Task: estimate the HSE06 result for tetragonal calcium titanate perovskite (-1.5% uniaxial strain along [110]) (remark: doubtful).
Answer: effective mass of electrons 0.79 m_e

Q: What does r²SCAN give for CaB2S4 [I4/m] (remark: doubtful)?
A: The hole effective mass (harmonic mean over directions) is 1.065 m_e.

Task: estimate the AM05 result for SbTlF6 [R-3].
Answer: formation energy -2.1 eV/atom

Task: estimate the rev-vdW-DF2+U result for Sc2TiO [P63/mmc].
Answer: DOS near EF (about ±0.2 eV) 0.788 states/eV per atom

Q: What does MACE-MPA-0 (machine-learned potential) give for Ag2ZnSiSSe3 [Cm] (on the lattice of Ag2CdSiSSe3)?
A: The modulus of rigidity (Hill average) is 15.34 GPa, the Young's modulus (Voigt–Reuss–Hill average) is 40.50 GPa, the isotropic Poisson ratio (VRH) is 0.320, the vL (polycrystal) is 3.525 km/s, the speed of sound (shear waves, polycrystal) is 1.815 km/s and the Debye temperature from elastic wave velocities is 204.9 K.

Task: estimate the r2SCAN+D3(BJ) result for In3GaTeSe2S [P1].
Answer: effective mass of electrons 0.18 m_e

Task: estimate the AM05 result for Co4N (tetracobalt nitride) [Pm-3m].
Answer: volume 10 Å^3/atom

Q: What does PET-MAD-S 1.6 (machine-learned potential) give for TiPd2Ag4 [C2/m]?
A: The formation energy is -0.2 eV/atom.

Task: estimate the DD-r2SCANH result for BaCuSeF [P4/nmm].
Answer: calculated Eg 2.9 eV
Measurements on BaCuSeF (P4/nmm) find a band gap of 3.0 eV (optical measurement).

Task: estimate the MGGAC result for Ge7Si6C3 [R3m] (at 12 GPa).
Answer: DOS near EF (about ±0.4 eV) 0.098 states/eV per atom

Q: What does PET-OMat-S (machine-learned potential) give for Hf6SnBi2 [P-62m]?
A: The volume is 23 Å^3/atom.

Task: estimate the RS-DDH+SOC result for Al5GaN5As [P1].
Answer: calculated direct band gap 2.252 eV

Task: estimate the PBEsol+D3(BJ) result for CsAlS2 [C2/c].
Answer: calculated direct band gap 3.231 eV

Task: estimate the PET-MAD-S 1.6 (machine-learned potential) result for TiPt8 [I4/mmm] (-3% uniaxial strain along [110]).
Answer: volume 15 Å^3/atom
Experiment gives unstrained TiPt8 (I4/mmm) a volume of 14.96 Å³/atom (diffraction).

Task: estimate the PBEsol+SOC result for CrFe5Al2 [I4/mmm].
Answer: DOS near EF (about ±0.2 eV) 0.898 states/eV per atom, largest on-site spin moment 2.243 μB and maximum absolute site-resolved orbital moment m_orb 0.041 μB

Task: estimate the OFR2 result for 1T-platinum diselenide [P-3m1] (+5.4% shear strain between [1-100] and [11-20]).
Answer: calculated Eg 0.0 eV
Experiment gives PtSe2 (1T, P-3m1) a band gap of 0.62 eV (film, bilayer, scanning tunneling spectroscopy).